First-principles data

| compound | space group | system | theory | remark | result | measured |
|---|---|---|---|---|---|---|
| HfGeO₄ | Cmmm, orthorhombic | - | DFT (PBEsol) | - | cell volume per atom 11 Å3/atom | HfGeO4 (I41/a): volume = 10.34 Å³/atom (diffraction) |
| Sb₂OTe₂ | - | ultrathin sheet, +1.5% equibiaxial in-plane strain | DFT (PBE) | - | electron affinity χ 3.7 eV | - |
| SnGe₃ | P6̄m2, hexagonal | - | DFT-LDA | - | theoretical E_gap 0.0 eV | - |
| CdZn2O3 | P63mc | +2.4% uniaxial strain along [0001], other dimensions held | r2SCAN meta-GGA | without LO-TO splitting | highest phonon wavenumber at q = 0 (without LO–TO splitting) 564 1/cm | - |